Simulation summary

a learned potential, on slabs that it relaxed and DFT didn't predicts that La5Ni3Ga2Si3BrF in R3m has a mean surface energy of the equilibrium shape, from slabs that a learned potential relaxed and DFT didn't of 0.69 J/m², a share of the equilibrium shape on its main form of face, from slabs that a learned potential relaxed and DFT didn't of 63 %, a flatness of the equilibrium shape, from slabs that a learned potential relaxed and DFT didn't of 3.33, an elongation of the equilibrium shape, from slabs that a learned potential relaxed and DFT didn't of 1 and a sphericity of the equilibrium shape, from slabs that a learned potential relaxed and DFT didn't of 0.72. r²SCAN+rVV10 gives AgCl3Mg in R-3 a density of 3.62 g/cm³, an energy above competing phases of 18 meV/atom and a cohesive energy of 3.37 eV/atom. r2SCAN predicts that RbBa4Nb13O22 in I4mm has a density of 6.65 g/cm³, an energy above competing phases of 20 meV/atom, a cohesive energy of 6.57 eV/atom and a states at Fermi level of 0.20 per eV per atom. r2SCAN predicts that Hf2N3Ra in P-3m1 has a calculated band gap of 0.00 eV. r²SCAN+rVV10 gives InLi5Te3 in Pnma a density of 4.20 g/cm³, an energy above competing phases of 65 meV/atom and a cohesive energy of 2.99 eV/atom. r²SCAN+rVV10 gives GdSnI8O23Cl in P1 a bulk modulus of 33 GPa. r²SCAN+D4 gives BH2O5P in P1 a volume of 9.6 Å³ per atom. r2SCAN predicts that Hf2InS4 in Cmcm has a bulk modulus of 70 GPa. HSE06 gives COSc2 in R-3m a calculated least direct gap of 1.00 eV. r2SCAN gives Y2Ac3Al3O12 in Ia-3d a formation energy of -3.61 eV per atom. r2SCAN gives Zr13Pd11Cu2Pb13 in P1 a density of 10.00 g/cm³, an energy above competing phases of 26 meV/atom, a cohesive energy of 4.74 eV/atom and a states at Fermi level of 0.21 per eV per atom. r2SCAN gives the (001) surface of CrCs2O4 in Pnma (NM calculation) an ionization energy of 5.37 eV. r2SCAN predicts that CoGe2Mn2Ni in P2_1/m has a formation energy of -0.27 eV per atom. derived from HSE06+D3, and from the study of doping limits (r²SCAN, against HSE06's band edges) predicts that GaLiMgTe4Zn in I-4 has a span between the two doping limits of 0.96 eV. r2SCAN gives the (110) surface of Ga4LiRh8Sc3 in Pm-3m a surface energy of 1.82 J/m². r2SCAN predicts that Nb6PtCd in Pm-3 has a magnetic moment of 0.00 μB per atom. r2SCAN predicts that G-phase Ni16Si7V6 has a bulk modulus of 202 GPa. r2SCAN predicts that Ge4Ni3Zn2 in P-3m1 has a shear modulus of 36 GPa and a Young's modulus of 98 GPa. r2SCAN predicts that HfN3Y2 in Fddd has a density of 8.23 g/cm³, an energy above competing phases of 0 meV/atom, a cohesive energy of 6.81 eV/atom and a states at Fermi level of 0.18 per eV per atom. r2SCAN gives OZr3 in P321 a formation energy of -1.46 eV per atom. HSE06 gives CaLaAlGeO6 in R3 a calculated band gap of 5.71 eV. r2SCAN predicts that O3Sb2 in R-3c has a magnetic moment of 0.00 μB per atom. r²SCAN+rVV10 gives Al5In4Sb9 in I-4m2 a magnetic moment of 0.00 μB per atom. HSE06 predicts that Ge6Ir4Te3Se3 in R-3 has a calculated least direct gap of 1.35 eV and a calculated band gap with spin-orbit coupling of 1.31 eV. r²SCAN+U predicts that Mn5O8 in P4_332 has a volume of 11.1 Å³ per atom. Measurements on Mn5O8 (C2/m) find a volume of 10.42 Å³/atom (diffraction). r²SCAN+rVV10 predicts that the (10-10) surface of CrGaS3 in P31c has a surface energy of 0.97 J/m². r2SCAN predicts that Al4CuGa7Ti4 in Immm has a density of 5.90 g/cm³, an energy above competing phases of 17 meV/atom, a cohesive energy of 3.97 eV/atom and a states at Fermi level of 0.35 per eV per atom. r²SCAN+U predicts that In3Mn3O12SbTi in R3 has a largest atomic moment of 4.19 μB, a magnetisation of 0.00 T and a lead of parallel spins over the best other order of -14.1 meV per magnetic atom. r²SCAN+rVV10 predicts that CsO8V3 in P2_1/m has a shear modulus of 21 GPa and a Young's modulus of 53 GPa. r2SCAN predicts that a neutral vacancy on the N sublattice (V_N) in HfLi2MgN4Zr in P2_1/m has a change of the net moment by a vacancy of 0.00 μB. HSE06 predicts that KO5Sr2V in I4/mcm has a calculated least direct gap of 3.06 eV. r2SCAN gives the (116) surface of CoFe2 in I4/mmm a work function of 4.13 eV.